[GGA-PBEsol] CuAl₅ (P6̄2m, #189): atomic volume = 15.3 Å³/atom
[optB88-vdW] Ba₄SeSH₄ (Cmmm, #65): ΔH_f = -1.26 eV atom⁻¹
[DFT-LDA] Li2CuPS4 (I-4): ΔH_f = -0.84 eV atom⁻¹
[PET-OMAD-S (machine-learned potential)] Zr2ZnAl (Cmmm): ΔH_f = -0.37 eV atom⁻¹
[GGA-PBEsol] RbPtO₆I (P312, #149): ΔH_f = -0.82 eV atom⁻¹
[TM] MgVRh₂ (P4/mmm, #123): electronic density of states near the Fermi level (within about 0.2 eV) = 1.030 states/eV per atom, ⟨v_F⟩ = 3.113 10⁵ m/s
[GGA-PBEsol] MnFe₃Au₂C₂ (Pm, #6): net magnetic moment μ = 0.93 μB/atom
[DFT-LDA] LiCaAs (P6̄m2, #187) (remark: doubtful: the gap is so narrow that the bands may be inverted): reciprocal of the direction-averaged inverse hole effective mass = 0.726 m_e
[HSE] Co2GaAl (Fm-3m): electronic density of states near the Fermi level (within about 0.2 eV) = 0.242 states/eV per atom, ⟨v_F⟩ = 4.492 10⁵ m/s
[MS-PBEl] La₂NbAsO₈ (I4̄m2, #119): atomic volume = 16.1 Å³/atom
[HSE] Ba₂CuO₂F₂ (I4/mmm, #139), under +1.8% shear between [110] and [001]: computed electronic band gap = 0.00 eV
[r²SCAN+D3(BJ)] TaTiHf3NbSi4 (Pm): electronic density of states near the Fermi level (within about 0.4 eV) = 0.474 states/eV per atom, excess enthalpy over a mechanical mixture of P4/m TaTiNb₄Si₄ and P4/m TaTiHf₄Si₄ = -2.417 meV per atom
[optB86b-vdW] Hf3Rh2Cu (P4/mmm): ΔH_f = -0.63 eV atom⁻¹
[vdW-DF-cx] NaLiSe (P4/nmm, #129): Debye temperature derived from elastic moduli = 320.2 K
[PET-OMat-S+D3(BJ) (machine-learned potential)] CdHg₂Zn₃Se₆ (Pmm2, #25): average lattice thermal conductivity at 300 K = 1.195 W/(m·K), mean phonon thermal conductivity κ_ph at 300 K, excluding phonon-isotope scattering = 1.210 W/(m·K)
[GGA-PBEsol] LuSb₂O₄Cl (P4/mmm, #123): Debye temperature derived from elastic moduli = 351.6 K
[r²SCAN+D3(BJ)-ATM] Rb₃TaTeSePo₂ (Cm, #8): static k value = 7.7
[GGA-PBEsol] Sc₂CoIn (Cmmm, #65): net magnetic moment μ = 0.10 μB/atom
[GGA-PBEsol] ScRhPtSn (I4̄m2, #119): electron-phonon resistivity at 300 K = 33.3 μΩ cm
[r²SCAN+SOC] Ti₂VC₃ (Immm, #71): computed electronic band gap = 0.00 eV
[PET-OMat-S (machine-learned potential)] Nb₃AlC (Pm3̄m, #221): atomic volume = 16.0 Å³/atom
[r²SCAN] RhPt2Al2 (P-3m1): ΔH_f = -0.94 eV atom⁻¹
[vdW-DF3-opt1] Ag₃NbS₂TeSe (Cm, #8), under biaxial strain of +1% in the (001) plane: strain energy per atom = 1.045 meV per atom, average in-plane stress (σ_xx + σ_yy)/2 (tensile > 0) = 0.640 GPa
[PET-MAD-S 1.6 (machine-learned potential)] AlW3 (P4/mmm): ΔH_f = 0.14 eV atom⁻¹
[r²SCAN] ordered Ta₀.₅Nb₂.₅Si₂ (P4/m, #83): ρ = 7.952 g cm⁻³, nearest-neighbor distance averaged over all atoms = 2.535 Å, a-axis length = 6.719 Å, length of lattice vector c = 3.505 Å, average distance between Nb and its 4 nearest neighbours = 2.637 Å, average distance between Ta and its 4 nearest neighbours = 2.650 Å
[PET-OMat-S+D3(BJ) (machine-learned potential)] orthorhombic perovskite potassium metaniobate, under biaxial strain of -1.6% in the (010) plane: atomic volume = 13.1 Å³/atom [measured: unstrained KNbO3 (Amm2): volume 12.94 Å³/atom (diffraction)]
[r²SCAN] Sn₅Te (C2/m, #12): wavenumber of the lowest-lying optical phonon at the Brillouin zone centre (negative if imaginary) = -40.49 1/cm
[GGA-PBEsol] Mg₆PbO₈ (Fm3̄m, #225): static k value = 11.8
[PET-OMat-S (machine-learned potential)] ordered Cs₂Se₀.₅Te₀.₅ (R3̄m, #166): Hill shear modulus = 3.86 GPa, Hill-averaged Young's modulus = 10.33 GPa, elastic constant C11 = 15.29 GPa, elastic constant C12 = 7.99 GPa, elastic constant C13 = 8.82 GPa, elastic constant C33 = 15.06 GPa
[r²SCAN] ordered In₀.₂Al₀.₈Sb₀.₂As₀.₈ (Imm2, #44): a-axis length = 4.145 Å, unit-cell parameter b = 4.145 Å, length of lattice vector c = 29.30 Å, ρ = 4.250 g cm⁻³, nearest-neighbor distance averaged over all atoms = 2.510 Å, min. As–1NN distance = 2.474 Å
[DFT-LDA] SnGe5 (Imm2), +3% biaxial strain in the (010) plane: atomic volume = 24.7 Å³/atom
[rVV10] AgAuBr₄ (C2/c, #15): ΔH_f = -0.49 eV atom⁻¹